Computed values

Experiment gives C5H3I2N (Fmm2) a = 6.804, b = 17.011, c = 6.196 Å (148 K, diffraction, on the paper's own axes). At the HSE06+D3 level, C5H3I2N (space group Fmm2) shows a lattice constant a of 6.998 Å, a lattice constant b of 17.26 Å, a lattice constant c of 6.223 Å, a density of 2.923 g/cm³, a mean distance to the nearest neighbour of 1.332 Å and a shortest distance from C to its first shell of neighbours of 1.080 Å.